DFT results

According to DFT-PBE, alpha-NiS (P63/mmc) has a ΔH$_f$ of -0.27 eV atom⁻¹. Experimentally, it has a formation enthalpy of -92.8 kJ/mol (NiAs type, 298 K).
According to PW91, cubic cesium cadmium tribromide has a ΔH$_f$ of -1.47 eV atom⁻¹. Experimentally, CsCdBr3 (P63/mmc) has a formation enthalpy of -743 kJ/mol (powder, 298.1 K, solution calorimetry).